Formula, Symmetry, System, Theory, Remark, Result, measured
Heusler NbCo2Al, Fm-3m, -, DFT (LDA), -, energy of formation -0.5 eV/atom, -
orthorhombic Ni4Co3Fe, Immm, -0.8% biaxial strain in the (100) plane, DFT-r2SCAN, -, net moment 1.4 μB/atom, -
hexagonal MoW4TaN6, P-6m2, -, DFT-r2SCAN, -, lattice constant a 2.878 Å; lattice constant c 17.30 Å; density 14.68 g/cm³; mean distance to the nearest neighbour 2.182 Å, -
cubic AlMn, Pm-3m, +1.6% biaxial strain in the (001) plane, DFT-PBEsol, -, density 5.481 g/cm³; mean distance to the nearest neighbour 2.527 Å; shortest distance from Al to its first shell of neighbours 2.527 Å; longest distance from Al to its first shell of neighbours 2.527 Å; strain normal to the (001) plane -2.879 %, "unstrained AlMn (τ (L1_0), P4/mmm): density = 5.2 g/cm³"
orthorhombic Pd5Pt6Si, Cmmm, -, DFT-r2SCAN, -, density of states within about 0.4 eV of the Fermi level 1.040 states/eV per atom, -
rhombohedral Sn4AuCo2, R-3m, -, DFT-r2SCAN, -, density of states within about 0.2 eV of the Fermi level 0.483 states/eV per atom, -
hexagonal Co6UGe6, P6/mmm, -, SevenNet-l3i5 (machine-learned potential), -, volume 14 Å³/atom, -
monoclinic HfCu2Ba2S5, C2/m, -, DD-RSH-CAM+SOC, -, theoretical smallest direct gap 1.653 eV, -
triclinic C10H10Cl2HgN6O2, P-1, at 1.5 GPa, HSE06+D3(BJ), -, theoretical band gap 3.4 eV, -
trigonal FeCo, P-3m1, -, DFT-PBEsol, -, elastic constant C13 118.5 GPa; elastic constant C33 430.8 GPa; elastic constant C44 97.19 GPa; largest spin moment on one atom 2.707 μB; Poisson's ratio (Hill average) 0.290; longitudinal speed of sound in a polycrystal 6.536 km/s, "Fe0.5Co0.5 (B2, Pm-3m): ordered moment = 3 μB (for Fe, ordered alloy, approximate value, polarised neutron diffraction)"
rhombohedral ZnPtSr2, R3m, -, rMS-RPBEl, doubtful, mean Fermi velocity 4.580 10⁵ m/s, -
tetragonal Al3Mn, P4_2/mnm, +0.8% biaxial strain in the (001) plane, PBEsol+SOC, -, net moment 0.2 μB/atom, -
tetragonal Nb3Si2, P4/mbm, +0.8% biaxial strain in the (100) plane, DFT-r2SCAN, -, lattice constant c 3.531 Å; density 6.947 g/cm³; mean distance to the nearest neighbour 2.541 Å; shortest distance from Nb to its first shell of neighbours 2.603 Å; longest distance from Nb to its first shell of neighbours 2.700 Å; strain normal to the (100) plane -0.569 %, -
orthorhombic In2Ba2O5, Ima2, -, r2SCANh, -, theoretical band gap 2.1 eV, "optical gap = 2.94 eV (at an unstated temperature, by diffuse reflectance spectroscopy, on a polycrystal)"
orthorhombic IrCu5, Cmmm, -, DFT-r2SCAN, -, density of states within about 0.2 eV of the Fermi level 0.468 states/eV per atom, -
Fe2PtAgNi4, P4/mmm, -, mBEEF, -, density of states within about 0.2 eV of the Fermi level 0.545 states/eV per atom; spin polarisation near the Fermi level -52.10 %; largest spin moment on one atom 3.269 μB, -
tetragonal UCs2O4, I4/mmm, -, LDA+SOC, -, theoretical band gap 1.2 eV, -
orthorhombic HfSiO4, Cmmm, -, DFT-r2SCAN, -, lowest optical phonon at the zone centre (negative if imaginary) 149.9 cm⁻¹; mean electronic relative permittivity 4.014; long-wavelength refractive index (mean over directions) 2.004, HfSiO4 (phase not stated): electronic permittivity = 3.8
tetragonal CrLi2NaO4, I-42m, at 2.5 GPa, DFT-r2SCAN, -, volume 11 Å³/atom, -
orthorhombic Ni3PtCo2Fe4, Amm2, at 12 GPa, DFT-PBEsol, -, volume 11 Å³/atom, -
In3P2Sb, I4/mmm, -, r2SCAN-L, -, volume 24 Å³/atom, -
hexagonal ZnSnS2, P6_3mc, -, r2SCAN+rVV10, -, volume 25 Å³/atom, -
orthorhombic SnNiPt3Ag3, Amm2, -, SevenNet-l3i5 (machine-learned potential), -, energy of formation -0.1 eV/atom, -
monoclinic Fe5B2, C2/c, -, DFT-PBEsol, -, density of states within about 0.4 eV of the Fermi level 0.830 states/eV per atom; spin polarisation near the Fermi level -12.54 %; shear modulus (Hill average) 112.4 GPa; Young's modulus (Hill average) 289.8 GPa; largest spin moment on one atom 2.146 μB; Poisson's ratio (Hill average) 0.289, -